{"compound": "W7Re", "space_group": "C2/m", "method": "GGA-PBEsol", "volume [Å³ per atom]": 15.6}
{"compound": "PtNi3Al4", "space_group": "P4/mmm", "method": "GGA-PBE", "volume [Å³ per atom]": 12.8}
{"compound": "lanthanum aluminate", "space_group": "Imma", "system": "at 1.5 GPa", "measured": "LaAlO3 (Pm-3m) at ambient pressure: volume 11.08 Å³/atom (diffraction)", "method": "GGA-PBEsol", "volume [Å³ per atom]": 10.7}
{"compound": "FeSbAs", "space_group": "Pmn21", "method": "LDA", "volume [Å³ per atom]": 16.7}